Computed values

1. SrNi2AcO6 (Fm-3m): DFT-r2SCAN maximum magnetic moment on an individual atom 0.78 μB, saturation magnetic polarisation Js 0.11 T, absolute spin polarisation at the Fermi level 50 %, magnetic energy difference ΔE = E_other − EFM (lowest-energy other order) 48 meV per magnetic atom
2. LuNiSi (Pnma): DFT-r2SCAN total magnetic moment per atom 0.0 μB per atom
3. CaMnO2 (Pmmn): r²SCAN+U ρ 4.29 g/cm³
4. lanthanum orthophosphate (P6_422): DFT-PBE computed band-gap energy 4.7 eV; vs experiment: LaPO4 (P21/c): optical gap 8.0 eV (host exciton creation energy near 10 K)
5. P4Br3Cl11 (R3): r²SCAN+D4 ρ 2.29 g/cm³, formation energy ΔEcp relative to the most competing phases 48 meV/atom
6. CsAlGeSi4 (P4_2/mmc): DFT-r2SCAN ρ 3.43 g/cm³, formation energy ΔEcp relative to the most competing phases 78 meV/atom, E_coh per atom 3.86 eV atom⁻¹, DOS at EF 0.08 per eV per atom
7. chalcopyrite Ga2AsP (I-42d): DFT-HSE06 formation energy -0.5 eV atom⁻¹
8. Cs2KZn3As3 (P-6m2): DFT-HSE06 computed smallest direct gap 1.15 eV
9. LaAcFe2O6 (R-3): r²SCAN+U ρ 7.66 g/cm³, formation energy ΔEcp relative to the most competing phases 6 meV/atom
10. zinc aluminum sulfide (P-42c): DFT-r2SCAN ρ 2.74 g/cm³, formation energy ΔEcp relative to the most competing phases 260 meV/atom, E_coh per atom 3.87 eV atom⁻¹; vs experiment: ZnAl2S4 (wurtzite, P63mc): density 2.65 g/cm³ (experimental density)
11. KTaSe3 (Pna2_1): DFT-HSE06 computed band-gap energy 0.2 eV
12. KCrVF6 (F-43m): DFT-PBE ρ 3.31 g/cm³, E_coh per atom 4.59 eV atom⁻¹
13. Zr3NiAl3Si2 (P-62m): DFT-r2SCAN ρ 5.28 g/cm³, formation energy ΔEcp relative to the most competing phases 44 meV/atom, E_coh per atom 5.40 eV atom⁻¹, DOS at EF 0.56 per eV per atom
14. LiB3F10 (P1): DFT-r2SCAN V/N 12 A^3/atom
15. Li2EuGeS4 (I-42m): DFT-PBE computed band-gap energy 0.2 eV; vs experiment: band gap 2.54 eV (tetragonal)
16. Hf3Os2Ge3 (Cmcm): DFT-r2SCAN formation energy -0.5 eV atom⁻¹
17. cobalt(III) fluoride (C2): DFT-r2SCAN total magnetic moment per atom 0.2 μB per atom
18. Li4AuCl5 (P2/c): r²SCANh computed smallest direct gap 3.87 eV, computed band-gap energy (incl. SOC) 3.52 eV, ρ 3.65 g/cm³, formation energy ΔEcp relative to the most competing phases 11 meV/atom
19. SrCoRh2O6 (P312): r²SCAN+U (remark: the magnetic order is undecided) total magnetic moment per atom 0.0 μB per atom
20. BiCdF6 (R-3): DFT-r2SCAN total magnetic moment per atom 0.0 μB per atom
21. double perovskite Sr2LuTaO6: DFT-r2SCAN V/N 14 A^3/atom
22. Fe3O2Br5 (C2/m): r²SCAN+U+rVV10 ρ 3.61 g/cm³
23. Cu4Mn3ThO12 (Im-3): DFT-r2SCAN ρ 7.01 g/cm³, E_coh per atom 4.93 eV atom⁻¹, DOS at EF 0.345 per eV per atom
24. UOsB4 (Cmmm): DFT-r2SCAN ρ 12.70 g/cm³, formation energy ΔEcp relative to the most competing phases -30 meV/atom, E_coh per atom 6.92 eV atom⁻¹, DOS at EF 0.45 per eV per atom